We ran DFT-PBEsol on MgCuZn (Imma) (+1.6% biaxial strain in the (001) plane, other dimensions held) and found that its density of states N(E) averaged over approximately EF ± 0.2 eV is 0.248 states/eV per atom, its E(ε) − E(0) is 4.527 meV/atom and its average of the two in-plane principal stresses (tension taken as positive) is 3.138 GPa.

We ran DFT (LDA) on a freestanding sheet of Al₂SeS and found that its electron affinity is 4.11 eV.

We ran GLLB-SC on Cd₂ZnS₂Se (Imm2, orthorhombic) (+3% strain applied along the [100] axis) and found that its calculated band gap is 2.23 eV.

We ran PET-OMat-S (machine-learned potential) on GaAlAsSb (R3m, rhombohedral) (uniaxially strained by +2% along [0001], zero transverse strain) and found that its lowest optical-branch frequency at the BZ center (negative for an imaginary mode) is 60.33 cm⁻¹.

When V₂TaTiC₄ (P2/c, monoclinic) ((100) plane strained biaxially by +0.75%) is calculated with GFN1-xTB (tight binding) (remark: doubtful: it relaxed to a cell whose proportions differ from the given one's by over 8%), the atomic volume is 8.4 Å^3/atom.

When Mo₄FeCoB₄ (P4/m, tetragonal) ((110) plane strained biaxially by -1%) is calculated with DFT-PBE, the density of states N(E) averaged over approximately EF ± 0.2 eV is 0.562 states/eV per atom, the spin polarisation near the Fermi level is -18.30 %, the largest on-site spin moment is 1.791 μ_B, the E(ε) − E(0) is 4.015 meV/atom and the average of the two in-plane principal stresses (tension taken as positive) is -5.964 GPa.

When Ge₂As₂Te₅ (P3̄m1, trigonal) is calculated with HSE03, the calculated smallest valence-to-conduction band gap at the same k-point is 0.556 eV.

When KMn₂Nb₃O₁₀ (P4/mmm, tetragonal) is calculated with PBE+U, the unit-cell edge length a is 3.947 Å and the unit-cell edge length c is 15.10 Å.

In the lab, unstrained Cr3Si (Pm-3n) shows a volume of 11.81 Å³/atom (diffraction). When Cr3Si (Fm-3m) (+2% biaxial strain in the (110) plane) is calculated with DFT-PBEsol (remark: doubtful), the atomic volume is 11.6 Å^3/atom.

We ran DFT-PBEsol on HfMoN₂ (P3̄m1, trigonal) and found that its atomic volume is 10.7 Å^3/atom.

We ran WC on fcc palladium and found that its density of states N(E) averaged over approximately EF ± 0.2 eV is 2.140 states/eV per atom and its average electron speed at the Fermi level is 2.954 10⁵ m/s.

When NiCuAl2 (P4/mmm) (+3% uniaxial strain along [001], other dimensions held) is calculated with PET-OMat-S (machine-learned potential), the E(ε) − E(0) is 5.274 meV/atom and the uniaxial stress (+ tensile, − compressive) is 4.315 GPa.